Formula	Space group	Case	Functional	Result	measured
trigonal ordered Ga0.5Al0.5P0.5Sb0.5	P3m1	-	WC	lowest optical phonon at the zone centre (negative if imaginary) 49.51 cm⁻¹	-
AlPO4	I-4	+2% biaxial strain in the (001) plane	DFT-r2SCAN	lowest optical phonon at the zone centre (negative if imaginary) 113.0 cm⁻¹; mean electronic relative permittivity 2.061; long-wavelength refractive index (mean over directions) 1.436; birefringence (extraordinary less ordinary index) -0.002	unstrained AlPO4 (P3221): electronic permittivity 2.35 (along c, optical value quoted from Weber's handbook); unstrained AlPO4 (berlinite, P3121): refractive index 1.524 (mean of ordinary and extraordinary indices, wavelength not clearly stated)
δ′-LiAl3	Pm-3m	ε = +1.5% along [111], all other strain components zero	DFT (LDA)	lowest optical phonon at the zone centre (negative if imaginary) 210.7 cm⁻¹	-
MgZn4O5	P63mc	-	MACE-MPA-0 (machine-learned potential)	lowest optical phonon at the zone centre (negative if imaginary) 32.98 cm⁻¹	-
hexagonal Ag2 P1	P6/mmm	-	MACE-MPA-0 (machine-learned potential)	lowest optical phonon at the zone centre (negative if imaginary) -81.79 cm⁻¹	-
Zr4Ta3N7	C2/m	-	PET-MAD-S 1.6 (machine-learned potential)	lowest optical phonon at the zone centre (negative if imaginary) -70.95 cm⁻¹	-
rhombohedral K4 P2 Zn1	R-3m	lattice fixed to that of K4CdP2	DFT-PBEsol	lowest optical phonon at the zone centre (negative if imaginary) 55.71 cm⁻¹	-
cubic Bi1 Co1 Zr1	F-43m	ε = -1.5% along [001], all other strain components zero	MACE-MPA-0 (machine-learned potential)	lowest optical phonon at the zone centre (negative if imaginary) 184.9 cm⁻¹	-